According to evGW0, CaZn$_2$P$_2$ (space group P$\bar{3}$m1) (on the r2SCAN structure) has a calculated electronic band gap of 1.9 eV. At the revPBE+D3 level, Re$_3$B (space group Cmcm) shows a lattice parameter a of 2.877 Å, a length of lattice vector b of 9.314 Å and a c of 7.260 Å. In experiments on it, a = 2.89, b = 9.313, c = 7.258 Å (diffraction, on the paper's own axes). According to r2SCAN, sodium metaborate (space group R$\bar{3}$c) has an atomization energy per atom of 5.67 eV atom⁻¹. At the HSEsol level, calcium gadolinium oxoborate (space group Cm) shows a low-frequency dielectric constant of 10. When it is measured, the static permittivity is 10.4 (along c, free permittivity ε33). According to HSEsol, Pd$_2$TiIn (space group Fm$\bar{3}$m) has a volume of 16 Å³/atom. At the AM05 level, Heusler Pd$_2$MnSn shows a m$_{spin}$(Mn) of 3.84 μB. In the lab, Pd2MnSn (Fm-3m) shows an ordered moment of 4.2 μB (for Mn). According to G0W0@r²SCAN, antifluorite disodium telluride (on the r2SCAN+rVV10 structure) has a calculated electronic band gap of 4.0 eV. At the revTPSS level, CrAs (space group Pnma) shows a lattice parameter a of 5.555 Å, a length of lattice vector b of 3.590 Å and a c of 6.072 Å. As measured, it has a = 3.49 Å (oP8, on the paper's own axes). At the HSEsol level, gamma-trisilicon tetranitride (space group Fd$\bar{3}$m) shows a Debye temp. of 1346 K. As measured, Si3N4 (amorphous) has a Debye temperature of 985 K. At the HSEsol level, CsCl-type caesium bromide (space group Pm$\bar{3}$m) shows a Debye temp. of 142 K. Measurements on CsBr (Pm-3m) find a Debye temperature of 125 K. According to B3LYP, rock-salt europium monoselenide (space group Fm$\bar{3}$m) has a net spin moment of 3.5 μ_B/atom. When EuSe (Fm-3m) is measured, the saturation moment per atom is 3.35 μB (NaCl type, 0 K, ferromagnetic state in applied field). According to HSE06, 1T-TiS2 (space group P-3m1) has a calculated direct gap E$_g$^dir of 1.17 eV. At the PBE level, hübnerite (manganese tungsten oxide) shows an ε$_∞$ of 7.66. In the lab, MnWO4 (P2/c) shows an electronic permittivity of 5.48 (monoclinic wolframite-type, single crystal, along b, 10 K, polarized infrared reflectivity). According to LDA, BaV6O11 (space group P63/mmc) has a volume of 10 Å³/atom. According to vdW-DF2, inverse spinel magnesium thioindate (space group Imma) has a rigidity modulus μ of the isotropic aggregate of 23.8 GPa, an E$_{iso}$ of 62.6 GPa and a Poisson coefficient ν in the isotropic approximation of 0.314. According to SCAN, rhombohedral Bi2Se3 (space group R-3m) has a c$_{33}$ of 23.0 GPa, a c$_{44}$ of 16.2 GPa and a c$_{66}$ of 29.5 GPa.